Calculated properties

Compound  Space group  Case  Functional  Result  measured
C₃Hf₃NZr  Pmmm  -  DFT-PBE  ΔH_f -1.2 eV per atom  -
Be₁₂Co  I4/mmm  -  WC  V/N 8 Å^3/atom  -
W4Mo  I4/mmm  -  DFT-PBE  V/N 16 Å^3/atom  -
pyrite-type magnesium ditelluride  -  -1.5% biaxial strain in the (111) plane  MACE-MPA-0 (machine-learned potential)  V/N 29 Å^3/atom  unstrained MgTe2 (Pa-3): volume 28.89 Å³/atom (diffraction)
orthorhombic CsPbBr3  Pnma  -1.2% biaxial strain in the (001) plane  PET-OMAD-S (machine-learned potential)  strain energy per atom 0.909 meV atom⁻¹; ⟨σ_∥⟩ (tension positive) -0.338 GPa  -
ordered Sn₀.₅Si₀.₅C  P-4m2  +1.6% biaxial strain in the (001) plane  DFT-PBE  strain energy per atom 6.052 meV atom⁻¹; ⟨σ_∥⟩ (tension positive) 4.560 GPa  -
L12 Fe₃Pd  Pm-3m  -  WC  DOS near E_F (about ±0.2 eV) 1.148 states/eV per atom; average electron speed at the Fermi level 3.057 10⁵ m/s; DOS spin polarization near E_F -71.53 %; highest spin magnetic moment among all atomic sites 2.752 μB  -
CaSe₆SnZr₂  P4/mmm  -  DFT-PBE  ΔH_f -0.9 eV per atom  -
Ba₂LaO₆Sb  C2/m  -  HSE06@PBE  theoretical band gap E_g 5.9 eV  -
AgCl₄Cs₂Li  P4mm  -  rSCAN  reciprocal of the direction-averaged inverse hole effective mass 1.615 mₑ  -
Nb3TaC3Si  P3m1  -  DFT (r2SCAN)  DOS near E_F (about ±0.4 eV) 0.410 states/eV per atom  -
ordered Ba₀.₅Sr₀.₅Ga₄  C2/m  -  SCAN  DOS near E_F (about ±0.2 eV) 0.242 states/eV per atom  -
Hf₂O₆PbSr  Fm-3m  -  SevenNet-l3i5+D3(BJ) (machine-learned potential)  bulk modulus B_0 170 GPa  -
ordered W₀.₂₅Mo₀.₇₅S₁.₅Se₀.₅  Cm  at 6 GPa  HSE06@PBE  theoretical band gap E_g 1.0 eV  -
BiI₂S₂Sb  Pmn2₁  +1.5% uniaxial strain along [100], other dimensions held  r²SCAN+rVV10  theoretical direct band gap 1.915 eV  -
C₂Ge₂PbSi₃  Pm  -  LAK  DOS near E_F (about ±0.4 eV) 0.177 states/eV per atom  -